DFT results

Calculations on PbGe3 (No. 160) with LDA yield a formation energy per atom of 0.16 eV/atom.

With TPSS, we obtain for RbHgCl3 (Pm-3m) (remark: doubtful: it includes the strain energy of another functional's geometry) a formation energy per atom of -1.16 eV/atom.

Calculations on Nb3Mo (No. 225) with PBEsol yield a DOS within ~0.2 eV of EF of 1.035 states/eV per atom and a mean Fermi velocity ⟨vF⟩ of 5.910 10⁵ m/s.

Calculations on PbGe2Te3 (No. 164) (ε_biax = -0.5% in the (0001) plane) with PBE yield a unit-cell parameter a of 4.331 angstrom, a c-axis lattice parameter of 10.88 angstrom, a density of 6.909 g/cm3, a ⟨dNN⟩ of 3.050 angstrom, a d_min(Ge–first shell) of 3.007 angstrom and a longest Ge bond length in the first coordination shell of 3.018 angstrom.

With PBE, we obtain for ordered Mg0.2Zn0.8O (No. 160) (+4.5% (0001) biaxial strain, out-of-plane dimension fixed) a ⟨dNN⟩ of 2.037 angstrom, a d_min(Mg–first shell) of 2.032 angstrom and a longest Mg bond length in the first coordination shell of 2.061 angstrom.

Calculations on NbRuCoAl (P4mm) (-2.4% biaxial strain in the (001) plane, other dimensions held) with PBEsol (remark: doubtful) yield a longest Co bond length in the first coordination shell of 3.009 angstrom.

With PBE, we obtain for Ca2TiTaO6 (No. 123) a volume per atom of 12.5 Å3/atom.

With PBE+U, we obtain for RbFeV2O7 (No. 13) a formation energy per atom of -2.21 eV/atom.

With MACE-MPA-0 (machine-learned potential), we obtain for hcp Hf (No. 194) a min. optical phonon freq. at Γ (imag. as negative) of 58.39 cm^-1.

With PBEsol, we obtain for cubic SrCl2 a unit-cell parameter a of 6.906 angstrom, a density of 3.196 g/cm3, a ⟨dNN⟩ of 2.991 angstrom, a d_min(Sr–first shell) of 2.991 angstrom and a longest Sr bond length in the first coordination shell of 2.991 angstrom. Experiment gives it a = 6.98 Å (C1 (fluorite or antifluorite type)) and a density of 3.09 g/cm³.

With HSE06, we obtain for Bi2O2Se (I4/mmm) (+3% shear strain between [100] and [001]) a calculated VBM–CBM gap of 1.01 eV.

Calculations on HfZrC2 (R-3m) with WC yield a DOS within ~0.4 eV of EF of 0.155 states/eV per atom.

Calculations on Gd4IrSn (No. 216) with PBE+U yield a calculated k-mesh bandgap (can be wider than the actual bandgap, values under 0.1 eV given as 0) of 0.00 eV.

Calculations on ThZnSe3 (No. 63) with SevenNet-l3i5 (machine-learned potential) yield a Voigt–Reuss–Hill shear modulus of 21.44 GPa, a Young's modulus (Voigt–Reuss–Hill average) of 58.16 GPa, an isotropic Poisson ratio (VRH) of 0.356, a vL (polycrystal) of 3.619 km/s, a transverse acoustic velocity vT in polycrystalline form of 1.709 km/s and a θD from elastic constants of 198.0 K.

Calculations on YNbSe2Te2 (No. 187) (pressure: 8 GPa) with LDA yield a DOS within ~0.2 eV of EF of 0.931 states/eV per atom.

Calculations on Sc2O2Se (No. 139) (pressure: 3 GPa) with PBEsol yield a unit-cell parameter a of 3.562 angstrom, a c-axis lattice parameter of 11.10 angstrom, a density of 4.737 g/cm3, a ⟨dNN⟩ of 2.256 angstrom, a d_min(Sc–first shell) of 2.052 angstrom and a longest Sc bond length in the first coordination shell of 2.052 angstrom.

Calculations on w-BN with PW91 (remark: without LO-TO splitting) yield a top zone-centre optical mode of 1122 cm^-1. Measurements on BN (hexagonal, AA' stacking, P63/mmc) find a highest zone-centre phonon of 1366 cm⁻¹ (Raman spectroscopy).

With revPBE, we obtain for RuAl2 (No. 139) a min. optical phonon freq. at Γ (imag. as negative) of 240.7 cm^-1.

Calculations on InAlS3 (No. 194) with PBEsol yield a formation energy per atom of -0.81 eV/atom.

With PBE, we obtain for In2Ga2AlP5 (No. 160) (pressure: 1.5 GPa) an effective mass of electrons of 0.10 mₑ.

Calculations on 3R-MoS2 with LDA yield an effective mass of electrons of 0.59 mₑ. Experiment gives MoS2 (P63/mmc) an electron mass of 0.85 m_e (approximate, electron-doped surface layer, density of order 1e13 cm-2, ARPES).

Calculations on InGaAl2N4 (Pm) with PBEsol yield a hole eff. mass (directional harmonic avg.) of 1.046 mₑ.

Calculations on ScYN2 (No. 141) with MACE-MPA-0 (machine-learned potential) yield a volume per atom of 13.2 Å3/atom.

Calculations on HfS2 (No. 14) with revPBE (remark: doubtful: it includes the strain energy of another functional's geometry) yield a relative energy vs. the P42/nmc polymorph of -167.2 meV atom⁻¹.

Calculations on Si3P4 (P31c) with PET-MAD-S 1.6 (machine-learned potential) yield a min. optical phonon freq. at Γ (imag. as negative) of 62.26 cm^-1.

With HSE06@PBE, we obtain for In2GaAl3P2N4 (No. 1) (ε_biax = +2.4% in the (001) plane) a calculated VBM–CBM gap of 1.98 eV.

Calculations on InNa3Se2 (No. 47) with r²SCAN yield a formation energy per atom of -0.74 eV/atom.

With PBEsol+U, we obtain for Pb3ZrTi2O9 (No. 99) a calculated VBM–CBM gap of 2.13 eV.

Calculations on Zn3In2S6 (No. 156) (+3.6% (0001) biaxial strain, out-of-plane dimension fixed) with PBE+D3 yield an E_strained − E_unstrained of 25.31 meV atom⁻¹ and an average in-plane stress (σxx + σyy)/2 (tensile > 0) of 4.827 GPa.

With PBE, we obtain for Al6PAs3Sb2 (Cm) (at 2 GPa) (remark: doubtful) a hole eff. mass (directional harmonic avg.) of 0.347 mₑ.

With PET-OMat-S (machine-learned potential), we obtain for PtNiGeSi (No. 31) (+1.5% uniaxial strain parallel to [010]) an E_strained − E_unstrained of 0.745 meV atom⁻¹ and a uniaxial normal stress (compression negative) of 1.116 GPa.

With MACE-MPA-0+D3(BJ) (machine-learned potential), we obtain for alpha-NaCoO2 a second-order elastic constant C44 of 60.40 GPa.